Computed values

crystal; symmetry; case; method; remark; result; experiment
TiReGe; P6̄2m; uniaxial strain ε = +1% along [112̄0]; DFT (PBE); doubtful: the k-mesh, or the interpolation on it, may be too coarse; DOS within ~0.2 eV of EF 0.237 states/eV per atom; -
NbMoSSe₃; P3m1; -; DFT (LDA); -; DOS within ~0.2 eV of EF 0.466 states/eV per atom; -
BiTiO₃; R3̄c; -; MS2; -; DOS within ~0.2 eV of EF 0.392 states/eV per atom; -
rock-salt TaC; Fm-3m; -; DFT (PBE); -; "DOS within ~0.2 eV of EF 0.321 states/eV per atom; average Fermi velocity 9.443 10⁵ m/s; Voigt–Reuss–Hill shear modulus 223.7 GPa; Hill Young's modulus EH 546.8 GPa; elastic constant C11 732.5 GPa; elastic constant C12 126.1 GPa"; shear modulus = 221 GPa, Young's modulus = 560 GPa, C11 = 550 GPa (B1, single crystal, neutron data), C12 = 150 GPa (B1, single crystal, neutron data)
BiFeO₃ (bismuth iron oxide); R3m; -; DFT (PBE); -; "DOS within ~0.2 eV of EF 0.500 states/eV per atom; spin polarization ratio near the Fermi energy -56.67 %; maximum site-projected spin moment 2.960 μ_B"; BiFeO3 (R3c): ordered moment = 3.75 μB (for Fe)
CoAu₃AgCd₃; P4mm; uniaxial strain ε = -2.4% along [001]; DFT (PBEsol); -; "DOS within ~0.2 eV of EF 0.567 states/eV per atom; spin polarization ratio near the Fermi energy -47.76 %; maximum site-projected spin moment 1.540 μ_B"; -
Hf4Al2CN; P-3m1; +1% biaxial strain in the (0001) plane; DFT (PBEsol); -; "DOS within ~0.2 eV of EF 0.355 states/eV per atom; E(ε) − E(0) 2.675 meV per atom; mean in-plane stress (negative in compression) 2.677 GPa"; -
Rh (elemental rhodium); Fm3̄m; -; DFT (r2SCAN); -; "DOS within ~0.2 eV of EF 1.250 states/eV per atom; average Fermi velocity 6.354 10⁵ m/s; Voigt–Reuss–Hill shear modulus 163.7 GPa; Hill Young's modulus EH 411.8 GPa; elastic constant C11 447.3 GPa; elastic constant C12 201.4 GPa"; shear modulus = 153 GPa, Young's modulus = 380 GPa (fcc, 298 K, annealed), C11 = 412.6 GPa (single crystal, 300 K), C12 = 194 GPa (single crystal)
Co₄GeSi; P6̄m2; -; DFT (PBE); -; DOS within ~0.2 eV of EF 1.008 states/eV per atom; -
BaCr₂Sb₂S; P4/mmm; at the lattice parameters of BaTi₂Sb₂S; DFT (PBE); -; "DOS within ~0.2 eV of EF 0.371 states/eV per atom; spin polarization ratio near the Fermi energy 51.93 %; maximum site-projected spin moment 3.326 μ_B"; -
BaTi₃O₆; P4/mmm; -; DFT (PBEsol); -; "DOS within ~0.2 eV of EF 0.427 states/eV per atom; spin polarization ratio near the Fermi energy 60.59 %; maximum site-projected spin moment 1.455 μ_B"; -
TiSnS₄; -; sheet; DFT (PBE); -; DOS within ~0.2 eV of EF 0.135 states/eV per atom; -
ZrTi₂Nb₂N₅; R3m; uniaxial strain ε = -2.4% along [0001]; DFT (PBEsol); doubtful: the k-mesh, or the interpolation on it, may be too coarse; DOS within ~0.2 eV of EF 0.420 states/eV per atom; -
cubic SrRuO3; Pm-3m; at 5 GPa; DFT (r2SCAN); -; "DOS within ~0.2 eV of EF 0.234 states/eV per atom; spin polarization ratio near the Fermi energy -64.67 %; maximum site-projected spin moment 1.445 μ_B"; SrRuO3 (Pnma) at ambient pressure: ordered moment = 1.4 μB (for Ru, neutron powder diffraction)
Hf₂ZrNiSi₄; Pm; uniaxial strain ε = +1% along [010]; DFT (LDA); -; DOS within ~0.2 eV of EF 0.506 states/eV per atom; -
La₂RuVO₆; P4/mmm; -; vdW-DF-cx; -; "DOS within ~0.2 eV of EF 0.488 states/eV per atom; spin polarization ratio near the Fermi energy 58.78 %; maximum site-projected spin moment 1.138 μ_B"; -
Hf₂ZrC₃; I4/mmm; at the lattice parameters of Hf₂TaC₃; DFT (PBE); -; "DOS within ~0.2 eV of EF 0.135 states/eV per atom; Drude ħω_p (rms average over x, y and z) 3.151 eV; bare in-plane plasma frequency ωp,ab 3.158 eV; ħω_p,c 3.137 eV; direction-averaged ρλ 32.39 10⁻¹⁶ Ω m²; (ρλ)_ab 32.35 10⁻¹⁶ Ω m²"; -
tetragonal diplatinum silicide; -; -; rSCAN; -; "DOS within ~0.2 eV of EF 0.239 states/eV per atom; average Fermi velocity 11.08 10⁵ m/s"; -
CeRhIn₅; P4/mmm; -; DFT (PBE); doubtful; DOS within ~0.2 eV of EF 1.001 states/eV per atom; -
PdTe₂ (palladium ditelluride); P3̄m1; -1% (0001) biaxial strain; DFT (PBE); -; "DOS within ~0.2 eV of EF 0.502 states/eV per atom; E(ε) − E(0) 1.914 meV per atom; mean in-plane stress (negative in compression) -1.130 GPa"; -
PtAgRh₃; R3m; -; DFT (PBE); -; DOS within ~0.2 eV of EF 1.536 states/eV per atom; -
WMnB8; P2/m; on the lattice of CrMnB8; WC; -; "DOS within ~0.2 eV of EF 0.173 states/eV per atom; spin polarization ratio near the Fermi energy 19.33 %; maximum site-projected spin moment 0.553 μ_B"; -
CoFe; P3m1; -; r2SCAN+rVV10; -; "DOS within ~0.2 eV of EF 0.739 states/eV per atom; spin polarization ratio near the Fermi energy -65.31 %; maximum site-projected spin moment 2.740 μ_B"; Fe0.5Co0.5 (alloy): ordered moment = 2.9 μB (for Fe, neutron diffraction)
CuPd5P2As2; Fmm2; +2.4% biaxial strain in the (010) plane; DFT (PBEsol); -; "DOS within ~0.2 eV of EF 0.645 states/eV per atom; E(ε) − E(0) 6.486 meV per atom; mean in-plane stress (negative in compression) 1.527 GPa"; -
AlCu; Pm3̄m; at 8 gigapascals; DFT (LDA); -; DOS within ~0.2 eV of EF 0.307 states/eV per atom; -
NiAs-type NiTe; P63/mmc; +1% biaxial strain in the (0001) plane, other dimensions held; PW91; -; "DOS within ~0.2 eV of EF 0.614 states/eV per atom; average Fermi velocity 4.869 10⁵ m/s; E(ε) − E(0) 3.134 meV per atom; mean in-plane stress (negative in compression) 2.208 GPa"; -
Au (gold); Fm3̄m; +1.6% (001) biaxial strain; DFT (PBE); -; "DOS within ~0.2 eV of EF 0.283 states/eV per atom; average Fermi velocity 13.49 10⁵ m/s"; -
NaCl-type scandium monosulphide; -; -; DFT (PBE); -; "DOS within ~0.2 eV of EF 0.546 states/eV per atom; average Fermi velocity 7.119 10⁵ m/s; Voigt–Reuss–Hill shear modulus 53.52 GPa; Hill Young's modulus EH 136.2 GPa; elastic constant C11 237.1 GPa; elastic constant C12 31.23 GPa"; -
ScCd₃; Fm3̄m; at 3 gigapascals; DFT (PBEsol); -; "DOS within ~0.2 eV of EF 0.371 states/eV per atom; average Fermi velocity 6.871 10⁵ m/s"; -
MgAl; R-3m; -; DFT (r2SCAN); -; "DOS within ~0.2 eV of EF 0.384 states/eV per atom; average Fermi velocity 12.42 10⁵ m/s"; -
Ni₂AuAlSb₂; R3m; (0001) plane strained biaxially by -3.6%, remaining dimensions unchanged; DFT (PBE); -; DOS within ~0.2 eV of EF 0.354 states/eV per atom; -
Zr₂N; P4₂/mnm; -; r2SCAN+rVV10; -; DOS within ~0.2 eV of EF 0.443 states/eV per atom; -